DFT results

Q: What does PET-MAD-S 1.6 (machine-learned potential) give for Pb2RbTlI6 [P4/mmm]?
A: The lowest optical phonon at the zone centre (negative if imaginary) is -38.61 cm⁻¹.

Task: estimate the DFT-PBE result for rhombohedral TiBaO3 (-1.5% biaxial strain in the (0001) plane) (remark: doubtful: the result may have an error that comes from the set-up or the analysis).
Answer: hole mass (harmonic mean over directions) 1.209 m_e

Q: What does GFN1-xTB (tight binding) give for W2Nb2S7Se [Pm] (-3.6% uniaxial strain along [100], other dimensions held) (remark: doubtful: this method may have relaxed the cell to another structure than the given one)?
A: The density of states within about 0.4 eV of the Fermi level is 0.517 states/eV per atom, the energy relative to the unstrained cell is 10.17 meV/atom and the uniaxial stress, positive in tension is -5.874 GPa.

In the lab, LaCrGe3 (hexagonal, P63/mmc) shows a saturation moment per atom of 0.25 μB.
Task: estimate the LDA (VWN) result for LaCrGe3 [P63/mmc] (spins ferromagnetic).
Answer: magnetic moment 0.3 μB per atom